Simulation summary

A (010)-oriented surface of lithium hexahydroxostannate (Li2Sn(OH)6) (P2_1/c, No. 14) was studied in r2SCAN, where its surface energy equals 0.40 J/m².
In experiments on Sb2AsS2 (C2/m), the volume is 24.04 Å³/atom (diffraction). Within r²SCAN+rVV10, Sb2AsS2 (C2/m, No. 12) is found to have a volume of 24.5 Å³ per atom.
Within r²SCAN+DMFT at 600 K, paramagnetic, Cu5O10As2 (P-1, No. 2) is found to have a largest instantaneous local moment along one axis by DMFT of 0.94 μB and a paramagnet's largest lasting local moment along one axis by DMFT of 0.90 μB.
Ga2AlAsTe3 (Cm) was studied in r²SCAN+rVV10, where its density equals 5.21 g/cm³, its energy above competing phases equals 23 meV/atom and its cohesive energy equals 3.34 eV/atom.